DFT results

Calculations on EuAu (No. 63) with GGA-PBEsol yield an a-axis length of 4.020 Å, a b of 11.10 Å, a cell parameter along the c axis of 4.597 Å, a ρ of 11.30 g/cm³, a ⟨dNN⟩ of 3.012 Å and a minimum distance from Au to its nearest neighbors of 2.922 Å.
With GGA-PBEsol, we obtain for Cs4CrTe4 (I-42m) an a-axis length of 7.492 Å, a cell parameter along the c axis of 14.92 Å, a ρ of 4.339 g/cm³ and a ⟨dNN⟩ of 3.086 Å.
Calculations on TaW₃S₇Te (No. 156) (uniaxial strain ε = +1.5% along [11-20]) with r²SCAN+D3(BJ) yield an a-axis length of 3.252 Å, a cell parameter along the c axis of 25.07 Å, a ρ of 7.772 g/cm³, a ⟨dNN⟩ of 2.445 Å, a minimum distance from S to its nearest neighbors of 2.399 Å and a largest S–ligand distance in the first coordination shell of 2.458 Å.
With r²SCAN, we obtain for ordered Hf₁.₅Ti₀.₅CS (No. 156) an a-axis length of 3.341 Å, a cell parameter along the c axis of 11.79 Å, a ρ of 9.783 g/cm³ and a ⟨dNN⟩ of 2.340 Å.
With r²SCAN, we obtain for ScZr₅ (No. 8) (external pressure of 2 GPa) an a-axis length of 11.62 Å, a b of 3.224 Å, a cell parameter along the c axis of 7.583 Å, a ρ of 6.018 g/cm³, a ⟨dNN⟩ of 3.140 Å and a minimum distance from Sc to its nearest neighbors of 3.142 Å.
With GGA-PBEsol, we obtain for HfCo₂Sn (No. 131) (ferromagnetic) an a-axis length of 6.181 Å, a cell parameter along the c axis of 6.220 Å, a ρ of 11.60 g/cm³ and a ⟨dNN⟩ of 2.666 Å. Measurements on HfCo2Sn (AlCu2Mn type, Fm-3m) find a density of 11.56 g/cm³ (X-ray density).
With r²SCAN, we obtain for TiPd₂Au₄ (No. 12) an a-axis length of 9.180 Å, a b of 3.924 Å, a cell parameter along the c axis of 6.427 Å, a ρ of 15.18 g/cm³, a ⟨dNN⟩ of 2.781 Å and an angle between the a and c axes of the conventional cell of 97.58 °.
With r²SCAN, we obtain for ZrPt₆Ag (No. 65) (atomic ordering with P4/mmm symmetry) an a-axis length of 5.655 Å, a b of 5.670 Å, a cell parameter along the c axis of 7.977 Å, a ρ of 17.78 g/cm³ and a ⟨dNN⟩ of 2.818 Å.
With HSE, we obtain for TiSi2-type RuAl₂ (uniaxial strain ε = +1.2% along [010]) an a-axis length of 4.684 Å, a b of 8.061 Å, a cell parameter along the c axis of 8.730 Å, a ρ of 6.248 g/cm³, a ⟨dNN⟩ of 2.557 Å and a minimum distance from Ru to its nearest neighbors of 2.557 Å. As measured, RuAl2 (Fddd) has a = 4.715 Å (on the paper's own axes). As measured, unstrained RuAl2 (Fddd) has a density of 6.206 g/cm³ (X-ray).
Calculations on LiSeAsS (No. 8) with HSE yield an a-axis length of 5.416 Å, a b of 5.313 Å, a cell parameter along the c axis of 5.678 Å, a ρ of 3.928 g/cm³, a ⟨dNN⟩ of 2.365 Å and an angle between the a and c axes of the conventional cell of 93.50 °.
With r²SCAN+D3(BJ), we obtain for C₄H₈N₂O₄ (No. 12) an a-axis length of 8.141 Å, a b of 10.43 Å, a cell parameter along the c axis of 4.098 Å, a ρ of 1.505 g/cm³, a ⟨dNN⟩ of 1.126 Å and an angle between the a and c axes of the conventional cell of 110.0 °. In the lab, C4H8N2O4 (C2/m) shows a = 8.205, b = 10.506, c = 4.146 Å (X-ray diffraction, on the paper's own axes).
With r²SCAN, we obtain for CoTi₂S₄ (No. 12) an a-axis length of 12.48 Å, a b of 3.366 Å, a cell parameter along the c axis of 5.835 Å, a ρ of 4.316 g/cm³, a ⟨dNN⟩ of 2.338 Å and an angle between the a and c axes of the conventional cell of 117.3 °. In the lab, it shows b = 3.404 Å (neutron powder diffraction, on the paper's own axes).